Simulation summary

trigonal Sc2AlN3 (No. 164) | LDA (remark: doubtful: the gap is so narrow that the bands may be inverted) | conduction-band effective mass 0.28 m0
monoclinic manganese phosphorus trisulfide (MnPS3) (No. 12), ε_[010] = -1.5%, uniaxial | rev-vdW-DF2 | conduction-band effective mass 1.88 m0
Sr2PbTiO6 (P4/mmm) | PBEsol | conduction-band effective mass 0.22 m0
monoclinic Zn3S2Se (No. 8), ε_[100] = -0.8%, uniaxial | PBEsol | conduction-band effective mass 0.15 m0
tetragonal Ba2ZrSnO6 (No. 123), +1% biaxial strain parallel to (001) | PBEsol | conduction-band effective mass 0.31 m0
trigonal ordered In0.5Ga0.5P (No. 156) | PBE | conduction-band effective mass 0.07 m0 [expt.: In0.5Ga0.5P (alloy, F-43m): electron mass 0.092 m_e (film, optically detected cyclotron resonance)]
hexagonal GaBNAs (No. 187) | PBE+D3(BJ) | conduction-band effective mass 0.17 m0
monoclinic ordered Ga0.25Al0.75N (No. 8) | PW91 | conduction-band effective mass 0.28 m0
3R-MoSSe (No. 160), ε_[11-20] = +2%, uniaxial | PBE+D3(BJ) (remark: doubtful) | conduction-band effective mass 0.63 m0
magnesium chloride (MgCl2), 2D slab | PBE+D3(BJ) | conduction-band effective mass 0.41 m0
tetragonal NaCuO (No. 139) | mBJ (remark: doubtful) | conduction-band effective mass 0.94 m0
beta-bismuth monoiodide | r2SCAN+rVV10 | conduction-band effective mass 0.20 m0 [expt.: electron mass 0.15 m_e (2.6e+18 carriers per cm³, in the basal plane, Shubnikov-de Haas cyclotron mass)]
trigonal tellurium (No. 152), +1% biaxial strain parallel to (0001) | PBE (remark: doubtful: the gap is so narrow that the bands may be inverted) | conduction-band effective mass 0.06 m0 [expt.: unstrained Te (P3121): electron mass 0.08 m_e]
2H-tungsten diselenide, -3% biaxial strain parallel to (0001) | PBE+D3(BJ) | conduction-band effective mass 0.37 m0
In3BP4 (P-43m) | LDA | conduction-band effective mass 0.28 m0
InGaScAlO6 (R3) | LDA | conduction-band effective mass 0.35 m0